We ran r2SCAN meta-GGA on ordered Hf₀.₅Zr₀.₅SnO₄ (Pm) (remark: doubtful: it includes the strain energy of another functional's geometry) and found that its formation energy per atom is -2.63 eV per atom. We ran DFT (PBE) on Ag₂SrSi₂ (I4/mmm) and found that its V/N is 20.5 A^3/atom. Measurements on it find a volume of 20.11 Å³/atom (diffraction). We ran HSE06@PBE on Si₂GeO₆ (C222) (biaxially strained by -1.2% in the (100) plane) and found that its theoretical band-gap energy is 6.43 eV. We ran DFT-LDA on ordered Mg₀.₃₇₅Zn₀.₆₂₅O (Pm) (Pm ordered phase, 54% dissimilar pairs) and found that its ρ_calc is 4.782 g/cc, its average nearest-neighbour interatomic distance is 1.947 angstrom, its unit cell dimension a is 7.548 angstrom, its b-axis length is 3.227 angstrom, its unit cell dimension c is 7.549 angstrom and its lattice angle β of the conventional cell is 94.53 degrees. When ordered ZnS₀.₅Se₀.₅ (P4̄m2) (ε_[001] = -1.2%, uniaxial) is calculated with DFT (PBE), the energy difference ΔE with respect to the unstrained lattice is 0.510 meV atom⁻¹ and the applied uniaxial stress (σ > 0 for tension) is -0.606 GPa. When Zn₄Mn₃Fe (P4/mmm) (biaxially strained by +3% in the (001) plane) is calculated with DFT (PBE), the density of states within about 0.2 eV of the Fermi energy is 0.595 states/eV per atom, the spin polarization near E_F is -40.61 % and the maximum atom-resolved spin moment is 2.900 μB. We ran DFT (PBE) on tetragonal Fe₂As (P4/nmm) (biaxially strained by +1.5% in the (001) plane) and found that its strain perpendicular to the (001) plane is -1.170 %. We ran DFT-LDA on ordered LiCl₀.₅I₀.₅ (R3̄m) (remark: without LO-TO splitting) and found that its highest optical phonon frequency at Γ is 356 1/cm. When Pd₃Mg₃As₄ (P4̄3m) is calculated with AM05 (remark: doubtful), the density of states within about 0.2 eV of the Fermi energy is 0.536 states/eV per atom. We ran revTPSS on BiHgAg₂ (F4̄3m) and found that its theoretical band-gap energy is 0.00 eV. When Cu₆NiPt (P4/mmm) (ε_biax = +4.5% in the (001) plane, all other strains zero) is calculated with DFT (PBE), the density of states within about 0.2 eV of the Fermi energy is 0.530 states/eV per atom and the direction-averaged in-plane stress σ_ip (positive for tension) is 11.68 GPa. We ran HSE06@PBE on SnPb₂O₄ (P4₂/mbc) (at p = 6 GPa) and found that its theoretical band-gap energy is 2.89 eV. When Al₄In₂N₅P (P3m1) (biaxially strained by +1% in the (0001) plane) is calculated with DFT (PBEsol), the strain perpendicular to the (0001) plane is -0.671 %. When ordered PbTi₀.₅Zr₀.₅O₃ (Amm2) is calculated with MACE-MPA-0 (machine-learned potential) (remark: doubtful: it relaxed to a cell whose proportions differ from the given one's by over 8%), the G_Hill is 25.21 GPa, the E_VRH is 66.98 GPa, the Poisson's ratio (Voigt–Reuss–Hill average) is 0.328, the longitudinal wave velocity of the polycrystalline aggregate is 3.689 km/s, the v_t (polycrystal) is 1.865 km/s and the Debye temperature from elastic wave velocities is 253.1 K. Experimentally, PbTi0.5Zr0.5O3 (alloy) has a shear modulus of 30 GPa (ceramic, sample possibly porous). When Zn2ZrTiO6 (R-3) (R-3 order with 100% unlike pairs) is calculated with DFT-LDA, the effective mass of electrons is 3.01 m0. When MgZn3S3Te (P3m1) is calculated with MACE-MPA-0 (machine-learned potential), the elastic stiffness c44 is 18.57 GPa. We ran r2SCAN meta-GGA on a 2D slab of SnZrP₂Cl₂ and found that its average two-dimensional elastic modulus E_2D is 38.28 N/m. When L12 Ni₃Fe (Pm3̄m) (ε_[111] = +1.5%, uniaxial) is calculated with DFT (PBE), the total magnetic moment per atom is 1.19 μB/atom. In experiments on unstrained Ni3Fe (Cu3Au type, Pm-3m), the saturation moment per atom is 1.2 μB (0 K, ordered state). We ran DFT (PBE) on Al₉Co₃Sc₂ (Cmcm) and found that its unit cell dimension a is 12.56 angstrom, its b-axis length is 7.329 angstrom and its unit cell dimension c is 9.091 angstrom. We ran DFT (PBEsol) on Mo₅TaN₆ (C2/m) (ε_[010] = +1.2%, uniaxial) and found that its theoretical band-gap energy is 0.00 eV. We ran DFT (PBE) on rock-salt NbC (Fm3̄m) (biaxially strained by -3% in the (111) plane) and found that its V/N is 10.8 A^3/atom. In experiments on unstrained NbC (Fm-3m), the volume is 11.16 Å³/atom (diffraction). When ordered In₀.₇₅Ga₀.₂₅N (C2/m) is calculated with DFT-LDA (remark: doubtful), the effective mass of electrons is 0.22 m0. We ran DFT (PBE) on Ba2SrHf3O9 (P-3m1) and found that its effective mass of electrons is 0.48 m0. We ran DFT (PBE) on NbGaPb₂O₆ (P4/mmm) (remark: doubtful) and found that its effective mass of electrons is 0.40 m0. We ran DFT-LDA on Mg₂GeHgO₄ (R3m) and found that its density of states within about 0.2 eV of the Fermi energy is 0.255 states/eV per atom. We ran vdW-DF on a 2D slab of TiHf₂S₆ (+0.5% in-plane biaxial strain) and found that its VBM depth below vacuum is 6.38 eV. We ran DFT-LDA on PbGeSe₃ (Cm) and found that its lowest zone-centre optic mode frequency (negative when imaginary) is -51.87 1/cm. When Co₃Mo₃Ta₂ (Amm2) is calculated with DFT-LDA, the theoretical band-gap energy is 0.00 eV. When In (Im3̄m) is calculated with DFT (PBEsol), the density of states within about 0.2 eV of the Fermi energy is 0.452 states/eV per atom, the average v_F is 15.26 10⁵ m/s, the elastic stiffness c11 is 43.02 GPa, the elastic stiffness c12 is 44.87 GPa and the elastic stiffness c44 is 11.48 GPa. When Sn₃ZnO₄ (I4mm) (ε_[001] = +1%, uniaxial) is calculated with PBE+D3(BJ), the V/N is 17.2 A^3/atom. We ran DFT (PBEsol) on AlGaInN₃ (P3m1) (ε_[112̄0] = +3.6%, uniaxial) and found that its effective mass of electrons is 0.14 m0. We ran r2SCAN meta-GGA on RuSr₂O₂S₂ (Imm2) (biaxially strained by +2% in the (001) plane) and found that its distance from sulfur to the furthest atom in its first coordination sphere is 3.341 angstrom and its strain perpendicular to the (001) plane is -1.242 %.